Q: What does B3LYP give for orthorhombic Ga₃AlP₂Sb₂ [No. 35] (uniaxially strained by +1.5% along [001])?
A: The calculated direct band gap is 1.111 eV, the strain energy E_s is 1.457 meV/atom and the stress along the uniaxial loading direction (positive for tension) is 1.226 GPa.

Q: What does DFT-LDA give for trigonal YScCu₂Ge₂ [No. 156]?
A: The DOS near E_F (about ±0.2 eV) is 0.197 states/eV per atom.

Q: What does r²SCAN give for Ga3AlAs3P [R3m]?
A: The E_form is -0.5 eV per atom.

Q: What does DFT-LDA give for monoclinic Mg₂ZnAsClI₂ [No. 6] (remark: doubtful: the cell and its end members may not have kept one structure)?
A: The excess enthalpy over a mechanical mixture of Pm Zn₃AsClI₂ and Pm Mg₃AsClI₂ is -24.49 meV/atom.

Q: What does PET-MAD-S 1.6 (machine-learned potential) give for tetragonal CaTiPt₂Sn [No. 119] (remark: without LO-TO splitting)?
A: The highest optical phonon frequency at Γ is 239 cm-1.

Q: What does PET-MAD-S 1.6 (machine-learned potential) give for tetragonal BaPt₃P [No. 99] (remark: without LO-TO splitting)?
A: The highest optical phonon frequency at Γ is 343 cm-1.

Q: What does EV93 give for Ba2Al2O5 [C2/m] (remark: doubtful)?
A: The orientationally averaged effective hole mass (harmonic average) is 3.052 m₀.

Task: estimate the GGA-PBEsol result for tetragonal MgAuZn₂ [No. 139].
Answer: lowest ω_opt(Γ) (< 0 if imaginary) 108.6 cm-1, e-ph resistivity at 300 K (I ∥ ab) 5.497 micro-ohm cm, c-axis ρ_e-ph at 300 K 10.77 micro-ohm cm, dimensionless electron–phonon coupling λ_el-ph 0.257 and electronic MFP λ_e (T = 300 K) 20.53 nm

Task: estimate the GGA-PBEsol result for trigonal Hf₄Al₂CF [No. 164].
Answer: cell volume per atom 16 Å3/atom

Task: estimate the r²SCAN result for orthorhombic ordered Lu₂Se₁.₅S₁.₅ [No. 26].
Answer: cell volume per atom 22 Å3/atom

Task: estimate the SevenNet-l3i5 (machine-learned potential) result for tetragonal CdAl₂O₄ (cadmium aluminate) [No. 111] (remark: without LO-TO splitting).
Answer: highest optical phonon frequency at Γ 700 cm-1

Q: What does GGA-PBEsol give for rhombohedral CuGaGe₂O₆ [No. 146] (remark: without LO-TO splitting)?
A: The highest optical phonon frequency at Γ is 654 cm-1.

Q: What does SCAN+rVV10 give for AlBiS2 [C2/c] (remark: doubtful: it includes the strain energy of another functional's geometry)?
A: The E_form is -0.9 eV per atom.

Task: estimate the optB88-vdW result for monoclinic Rb₂AuAgS₂ [No. 12].
Answer: calculated direct band gap 1.796 eV

Q: What does r2SCAN+rVV10 give for tetragonal ScMn₂Si₂ [No. 139]?
A: The DOS near E_F (about ±0.4 eV) is 0.527 states/eV per atom, the spin polarization near E_F is -17.16 % and the maximum spin magnetic moment on a single atom is 2.409 Bohr magnetons.

Q: What does rVV10 give for rhombohedral Zn₃GaAlS₆ [No. 160]?
A: The E_form is -0.9 eV per atom.

Task: estimate the GGA-PBEsol result for trigonal TaGe [No. 156].
Answer: cell volume per atom 17 Å3/atom

Q: What does GGA-PBEsol give for alpha-tin(II) sulfide [No. 62] (biaxially strained by +2% in the (100) plane) (remark: doubtful: it relaxed to a cell whose proportions differ from the given one's by over 8%)?
A: The cell volume per atom is 24 Å3/atom.
Experimentally, unstrained SnS (Pnma) has a volume of 24.31 Å³/atom (diffraction).

Q: What does r²SCAN give for La10PN [P2/m]?
A: The E_form is -0.5 eV per atom.

Task: estimate the PET-OMat-S (machine-learned potential) result for rhombohedral PbHg₂ZnS₄ [No. 160].
Answer: E_form -0.3 eV per atom

Task: estimate the MN15 result for Ca3Cu2Zn2P4 [P-3m1] (-4.5% uniaxial strain along [0001]).
Answer: calculated direct band gap 2.541 eV, strain energy E_s 13.66 meV/atom and stress along the uniaxial loading direction (positive for tension) -4.645 GPa

Q: What does GW (G0W0@HSE06) give for trigonal ordered Sc₀.₅Ga₀.₅N [No. 164] (with the lattice vectors of ScAlN₂)?
A: The calculated direct band gap is 2.147 eV.

Q: What does r²SCAN give for rhombohedral CdSiO₃ (cadmium metasilicate) [No. 148]?
A: The cell volume per atom is 10 Å3/atom.
Measurements on CdSiO3 (P21/c) find a volume of 12.62 Å³/atom (293 K, diffraction).

Q: What does r²SCAN give for cubic K₂NbAsO₆ [No. 225]?
A: The calculated direct band gap is 2.315 eV.